DFT results

* CdSn5S6 (space group Cmm2): rev-vdW-DF2 (remark: doubtful: the gap is so narrow that the bands may be crossed or inverted) theoretical electronic band gap 0.12 eV
* TiSSe, two-dimensional structure, keeping the SnSSe lattice: HSE06 theoretical electronic band gap 1.07 eV
* ScCu2GaO4 (space group P-3m1), -1.6% [0001] uniaxial strain: GW (G₀W₀@PBE) theoretical electronic band gap 2.27 eV
* NiAs-type CrTe (space group P63/mmc), -1% biaxial strain in the (0001) plane: r2SCAN theoretical electronic band gap 0.00 eV; vs experiment: unstrained CrTe (B8_1 (NiAs type), P63/mmc): band gap = 0 eV (metallic, no gap)
* WSe3 (space group P4/nmm): r2SCAN theoretical electronic band gap 0.00 eV
* InGaAlSb3 (space group P3m1), -3.6% biaxial (0001) strain at constant perpendicular cell length: PBEsol (remark: doubtful) theoretical electronic band gap 0.19 eV
* ScAl5N6 (space group R32): PBE0 theoretical electronic band gap 4.72 eV
* SnGe4C (space group P3m1): PBE theoretical electronic band gap 0.00 eV
* L12 La3In (space group Pm-3m), +2% biaxial strain in the (110) plane: PBE theoretical electronic band gap 0.00 eV; vs experiment: unstrained La3In (Pm-3m): band gap = 0 eV (a metal, no gap)
* SnPbGeSi3N8 (space group Pm): GLLB-SC theoretical electronic band gap 2.30 eV
* Cd3S2Te (space group P3m1), -3% isotropic strain within the (0001) plane: HSE06 theoretical electronic band gap 0.35 eV
* Ga2AlN3 (space group Immm): PBEsol theoretical electronic band gap 1.27 eV; vs experiment: Ga2AlN3 (alloy, P63mc): band gap = 4.09 eV (film, photoluminescence peak)
* MgZnO2 (space group P3m1): GW (G₀W₀@PBE) theoretical electronic band gap 3.09 eV; vs experiment: Mg0.5Zn0.5O (alloy): band gap = 4.5 eV (film)
* AlB2P2Sb (space group P3m1): GW (G₀W₀@PBE) theoretical electronic band gap 1.08 eV
* Ni4GeSi3 (space group Pm), +1% isotropic strain within the (001) plane: r2SCAN theoretical electronic band gap 0.00 eV
* tetragonal SrC2, +3% [001] uniaxial strain: GW (G₀W₀@PBE) theoretical electronic band gap 3.55 eV
* PbSnO3 (space group P4mm): HSE06 theoretical electronic band gap 2.70 eV; vs experiment: PbSnO3 (Fd-3m): band gap = 2.8 eV (powder, UV-vis diffuse reflectance)
* KAlHf2S5O (space group Amm2), keeping the RbAlHf2S5O lattice: HSE06@PBE theoretical electronic band gap 2.08 eV
* CdGeO3 (space group R-3c), -2% isotropic strain within the (0001) plane: HSE06@PBE theoretical electronic band gap 2.99 eV
* MgZrCSe (space group P3m1): GW (G₀W₀@LDA) theoretical electronic band gap 1.40 eV
* NaCrO2 (space group C2/m): PBE theoretical electronic band gap 1.65 eV
* Sb2Se2Te (space group R-3m), +3% isotropic strain within the (0001) plane: r2SCAN+D4 theoretical electronic band gap 0.24 eV
* V2S3Se (space group P-6m2), +3% biaxial (0001) strain at constant perpendicular cell length: r2SCAN+rVV10 theoretical electronic band gap 0.00 eV
* In4Te2SeS (space group P3m1), +1.5% biaxial (0001) strain at constant perpendicular cell length: HSE06@PBE theoretical electronic band gap 0.41 eV
* Pd2SeTe (space group P-6m2), +1% isotropic strain within the (0001) plane: PBE theoretical electronic band gap 0.00 eV
* smithsonite (ZnCO3) (space group R-3c), -3.6% uniaxial strain along [0001]: GW (G₀W₀@PBE) theoretical electronic band gap 6.30 eV
* ScInN2 (space group P4/mmm), +3.6% uniaxial strain along [110]: HSE06 theoretical electronic band gap 1.18 eV
* HgTe (space group F-43m), on the lattice of CdTe: mBJ theoretical electronic band gap 0.00 eV; vs experiment: unstrained HgTe (F-43m): band gap = 0.0 eV (300 K)
* ScYAl2As4 (space group I4/mmm): LAK theoretical electronic band gap 0.00 eV
* PbO, sheet, +1% biaxial strain in its plane: HSE06 theoretical electronic band gap 3.32 eV
* In6GaAlN8 (space group Pm), -0.5% isotropic strain within the (001) plane: PBE (remark: doubtful: the gap is so narrow that the bands may be crossed or inverted) theoretical electronic band gap 0.03 eV
* CaGaGeH (space group P3m1): PBEsol theoretical electronic band gap 0.28 eV